the Sc3CuGe3(1 0 -1) surface (C2/m) was studied in r²SCAN+rVV10, where its surface energy γ equals 1.59 J m⁻².

The (100) surface of CaAgAsO4 (Pnma) (on: cation) was studied in r²SCAN, where its E_ads(H2O) on a metal or metalloid ion equals -1.48 eV and its E_ads(NH3) on a metal or metalloid ion equals -1.19 eV.

Within the study of adsorption in HSE06 (starting from r²SCAN+rVV10's structures), the La10Se19(0 0 1) surface (P42/n) is found to have an Ead of O using HSE06 of 1.19 eV, an Ead of S using HSE06 of 0.43 eV and an oxygen adsorption energy minus sulfur adsorption energy with the HSE06 hybrid functional of 0.76 eV.

Within RPBE, the Hf3AlC(0 1 0) surface (Cmcm) is found to have an Ead of H using RPBE of -0.502 eV.

Ag16InGa8Al7Se32 (I-4) was studied in HSEsol, where its theoretical band gap with SOC equals 1.63 eV, its theoretical density equals 5.47 g/cm³ and its energy relative to competing phases equals 1 meV/atom.

Within r²SCAN, Tl2PbBi (P4/mmm) is found to have a bulk modulus B of 38 GPa.

A Sc atom occupying a Ti lattice site (Sc_Ti) in LN-type zinc metatitanate was studied in r²SCAN, against HSE06's band edges, where its donor level below the CBM equals 4.11 eV, its acceptor CTL w.r.t. VBM equals 0.46 eV and its ionization energy of the deepest defect level, measured from the nearer band edge equals 0.46 eV.

Within r²SCAN, LaThCo4 (Pmmm) is found to have a V/N of 19.2 Å³/atom.

Li2PbGeS4 (I-42m) was studied in HSE06+D3, where its E_form equals -0.96 eV atom⁻¹.

Y3Sn6N11 (P4bm) (atoms: as cut) was studied in G0W0 from r²SCAN, where its theoretical Eg^G₀W₀ equals 2.07 eV.

Within r²SCAN+rVV10, Tl2HgSnSe4 (I-42m) is found to have a theoretical bandgap energy of 0.81 eV. In experiments on it, the band gap is 1.26 eV.

Within RPBE, the (0001) surface of Mn3Fe2Si3 (P63/mcm) is found to have a RPBE molecular adsorption energy of H2O of -0.53 eV.

Within r²SCAN+rVV10, La8P4S3 (C2/m) is found to have a V/N of 28.1 Å³/atom.

Within an optimally tuned hybrid (PBE-based), Ag2PbGeS4 (Ama2) is found to have a SR exact-exchange weight from optimal tuning of 23.0 % and a spread of the Wannier function used for tuning of 2.88 Å².

A neutral Cu vacancy in Cu3AsTe4 (I-42m) was studied in r²SCAN+rVV10, where its net moment change per monovacancy (ΔM_vac) equals 0.00 Bohr magnetons.

The (210) surface of LiPd2Be (Fm-3m) was studied in r²SCAN, where its surface energy γ equals 1.55 J m⁻².

Within r²SCAN, a neutral Se vacancy (V_Se) in AgAlSiSe4 (I-4) (Se-rich) is found to have a ΔEf of 2.43 eV.

Within r²SCAN, PbFCl-type lanthanum fluoride selenide (P4/nmm) is found to have a theoretical density of 6.35 g/cm³, an energy relative to competing phases of 8 meV/atom and an E_coh of 5.78 eV atom⁻¹.

Within the RPA on the rivals' mixture (on r²SCAN's orbitals), hafnium tritelluride (HfTe3) (P21/m) is found to have an E_RPA(compound) − E_RPA(competing phases) of 19 meV/atom.

Within r²SCAN, SrAu2Se2 (I41/amd) is found to have a G-modulus of 9 GPa and an elastic modulus of 25 GPa.

Within r²SCAN+U, the (0 1 -1) face of copper metavanadate (CuV2O6) (P-1) is found to have a surface energy γ of 0.50 J m⁻².

Within r²SCAN+rVV10, CdIn2GeAs4 (I-42m) is found to have a theoretical density of 5.59 g/cm³, an energy relative to competing phases of 6 meV/atom and an E_coh of 3.11 eV atom⁻¹.

modified spinel cobalt orthosilicate was studied in HSE06, where its theoretical smallest valence-to-conduction band separation at the same k-point equals 3.91 eV, its theoretical density equals 5.05 g/cm³ and its energy relative to competing phases equals 34 meV/atom. Measurements on Co2SiO4 (Imma) find a density of 5.044 g/cm³ (beta (modified spinel), from unit cell).

Within r²SCAN+U, clinopyroxene SrMnGe2O6 is found to have a theoretical density of 4.87 g/cm³ and an energy relative to competing phases of -19 meV/atom.

Within r²SCAN, the Y2Ni2In(1 0 0) surface (P4/mbm) (no spin) is found to have a surface energy γ of 1.43 J m⁻².

Within r²SCAN, the (101) surface of Li4IrO4 (I4/m) is found to have a *OH adsorption energy ΔE from r2SCAN of 1.06 eV, a *OOH adsorption energy ΔE from r2SCAN of 4.03 eV and a r²SCAN relative adsorption energy ΔΔE_ads(OH − OOH) of -2.967 eV.

Within DD-r²SCANH with spin-orbit coupling, Sr2SnSe4 (Ama2) is found to have a theoretical bandgap energy of 3.33 eV.

Interstitial As (As_i) in Cd2TeSe (P-4m2) was studied in r²SCAN+rVV10, where its interstitial arsenic binding energy equals -2.14 eV, its partial atomic volume of a single added As atom equals 30.6 Å3 and its change in total magnetic moment of the cell on adding one As atom equals 1 Bohr magnetons.

Within HSE06, lanthanum orthoantimonate (LaSbO4) (C2/c) is found to have a theoretical bandgap energy of 4.27 eV.

bixbyite indium oxide (no spin) was studied in r²SCAN+rVV10, where its theoretical bandgap energy equals 1.65 eV. When In2O3 (cubic, Ia-3) is measured, the band gap is 2.8 eV.

Within HSE06, Li2In2SiS6 (Cc) is found to have a theoretical bandgap energy of 3.25 eV. When it is measured, the band gap is 3.61 eV (powder).

Within r²SCAN, the Nb8Rh(01-12) surface (R-3) is found to have a surface energy γ of 2.56 J m⁻².